First-principles data

thallium(I) orthoborate (Tl3BO3) (No. 176) by r2SCAN+rVV10 => volume 19.3 Å³ per atom; vs experiment: volume = 20.09 Å³/atom (diffraction)
K2ZnO2 (Ibam) by r2SCAN+rVV10 => volume 16.4 Å³ per atom
V8Pt (No. 164) by PBE => volume 13.6 Å³ per atom
Na9Li19Si7O28 (No. 1) by r2SCAN => volume 10.4 Å³ per atom
mercury polonide (HgPo) (No. 216) by r2SCAN+rVV10 => volume 38.0 Å³ per atom; vs experiment: HgPo (Fm-3m): volume = 30.52 Å³/atom (diffraction)
InVO4 (Cmcm) by r2SCAN+rVV10 => volume 13.3 Å³ per atom; vs experiment: volume = 13.53 Å³/atom (diffraction)
LuIrIn (Pnma) by r2SCAN => volume 20.4 Å³ per atom
CdTh(AsO4)2 (No. 82) by r2SCAN+rVV10 => volume 12.2 Å³ per atom
Pd2Pt4Si3 (No. 12) by r2SCAN => volume 15.4 Å³ per atom
CsZr4N5 (R-3m) by r2SCAN+rVV10 => volume 14.1 Å³ per atom
Na3Al3(PO4)4 (P21/c) by r2SCAN => volume 11.8 Å³ per atom
IrSi2 (No. 225) by r2SCAN => volume 15.2 Å³ per atom
TiRhAs (No. 62) by r2SCAN => volume 14.9 Å³ per atom; vs experiment: volume = 14.88 Å³/atom (diffraction)
NaMgF3 (Cmcm) by r2SCAN => volume 10.9 Å³ per atom; vs experiment: NaMgF3 (Pnma): volume = 11.23 Å³/atom (225 K, diffraction)
strontium fluorotitanate (SrTiF6) (No. 148) by r2SCAN => volume 12.7 Å³ per atom
tantalum oxydichloride (TaOCl2) (No. 12) by HSE06+D3 => volume 19.4 Å³ per atom
ScAu2Sn (No. 225) by r2SCAN => volume 19.6 Å³ per atom
LaYCu4 (No. 71) by r2SCAN => volume 19.4 Å³ per atom
KTlCO3 (No. 15) by r2SCAN => volume 16.3 Å³ per atom
AgNbOF4 (C2) by r2SCAN+rVV10 => volume 13.9 Å³ per atom
ZrIr5AuAl3 (No. 123) by r2SCAN => volume 14.6 Å³ per atom
Ga2TiO5 (Cmcm) by r2SCAN => volume 11.1 Å³ per atom
alpha-HoSF by r2SCAN => volume 15.9 Å³ per atom; vs experiment: volume = 16.11 Å³/atom (diffraction)
KPt2Ga2 (No. 164) by r2SCAN => volume 23.9 Å³ per atom
NbFeAs (Pnma) by r2SCAN+rVV10 => volume 14.2 Å³ per atom
LiMgH3 (R32) by r2SCAN => volume 9.5 Å³ per atom
CaRu2B2 (No. 70) by r2SCAN => volume 14.5 Å³ per atom
CsNa2PO4 (No. 63) by r2SCAN => volume 16.3 Å³ per atom
Ta3WB4 (No. 38) by r2SCAN => volume 11.0 Å³ per atom
ScGeAsO6 (No. 149) by r2SCAN => volume 10.3 Å³ per atom
HfNF (No. 198) by r2SCAN => volume 12.3 Å³ per atom
GdMn2Ge2 (No. 139) by r2SCAN => volume 18.4 Å³ per atom